First-principles data

We ran PW91 on RbB<sub>2</sub>C<sub>6</sub> [Amm2, orthorhombic] (with the lattice vectors of CsB<sub>2</sub>C<sub>6</sub>) and found that its computed energy gap is 0.00 eV.
We ran SCAN on ordered Ge<sub>0.25</sub>Si<sub>0.75</sub>O<sub>2</sub> [C2, monoclinic] ((001) biaxial strain, ε<sub>∥</sub> = +2.4%, ε<sub>⊥</sub> = 0) and found that its computed energy gap is 5.36 eV.
We ran HSE on InLiPCl [R3m, rhombohedral] (at a pressure of 8 GPa) and found that its computed energy gap is 1.06 eV.
When LaNbO<sub>4</sub> (lanthanum orthoniobate) [P-4m2, tetragonal] is calculated with rev-vdW-DF2, the computed energy gap is 1.35 eV. Measurements on LaNbO4 (monoclinic fergusonite, C2/c) find a band gap of 4.35 eV (powder, UV-vis diffuse reflectance).
We ran optB88-vdW on ordered Si<sub>0.5</sub>Ge<sub>0.5</sub> [R-3m, rhombohedral] (biaxially strained by +1.5% in the (0001) plane) and found that its computed energy gap is 0.20 eV. Experimentally, Si0.5Ge0.5 (alloy, amorphous) has an optical gap of 1.43 eV (film, hydrogenated a-Si,Ge:H, about 50 at.% Ge, magnetron sputtered, Tauc plot).
When Al<sub>2</sub>Ga<sub>3</sub>InN<sub>6</sub> [Cm, monoclinic] is calculated with HSE06@PBE, the computed energy gap is 3.00 eV.
When low cristobalite (silicon dioxide) is calculated with r²SCAN, the computed energy gap is 6.06 eV. In experiments on SiO2 (phase not stated), the band gap is 9.0 eV (indirect).
When AlGaBaTe<sub>4</sub> [I222, orthorhombic] is calculated with HSE06@PBE, the computed energy gap is 1.49 eV.
When SnHfSr<sub>3</sub>O<sub>7</sub> [I4mm, tetragonal] is calculated with r²SCAN, the computed energy gap is 3.81 eV.
We ran PBE+D3(BJ)-ATM+SOC on ordered Ga<sub>0.5</sub>Al<sub>0.5</sub>N [P-6m2, hexagonal] and found that its computed energy gap is 1.93 eV.
When GeS (germanium(II) sulfide) [F-43m, cubic] is calculated with r²SCAN (remark: doubtful: the gap is so narrow that the bands may be crossed or inverted), the computed energy gap is 0.12 eV. As measured, GeS (Pnma) has a band gap of 1.77 eV (298 K).
We ran HSE on zinc-blende indium(III) phosphide and found that its computed energy gap is 1.05 eV. In experiments on it, the band gap is 1.35 eV (cubic (-43m)).